| compound | space group | case | method | remark | average volume per atom [Å³ per atom] | experimental value |
|---|---|---|---|---|---|---|
| Cd1 Cu2 Ge1 S3 Se1 | P1, #1 | P1 site ordering, fraction of unlike pairs = 50% | MACE-MPA-0 (machine-learned potential) | - | 21.2 | - |
| Cu3 Pd4 Sn2 | C2/m, #12 | - | HSE06 | - | 15.1 | - |
| Li2 S4 Sb1 Y1 | I-4m2, #119 | - | MACE-MPA-0 (machine-learned potential) | - | 20.6 | - |
| N2 Na1 V1 | Fd-3m, #227 | - | HSE06 | - | 16.8 | - |
| V3PdN | Pm-3m | - | PBEsol | - | 11.8 | - |
| Ru5 Ta2 | R-3m, #166 | - | PBEsol | - | 14.6 | - |
| carbon tetrafluoride | C2/c, #15 | - | PET-MAD-S 1.6+D3(BJ) (machine-learned potential) | - | 11.8 | volume = 13.28 Å³/atom (diffraction) |
| Al1 Ga1 Ir4 Mn2 | P4/mmm, #123 | - | rVV10 | - | 14.2 | - |
| YMn2PbSi | I4mm | - | MACE-MPA-0 (machine-learned potential) | not the ground state | 19.3 | - |
| C2 N2 Te2 | P212121, #19 | - | HSE06+D3 | - | 25.0 | - |
| Au1 Bi1 O2 | P21/m, #11 | - | rev-vdW-DF2 | - | 17.6 | - |
| FeCo7 | Pmmm | - | r2SCAN | - | 10.9 | - |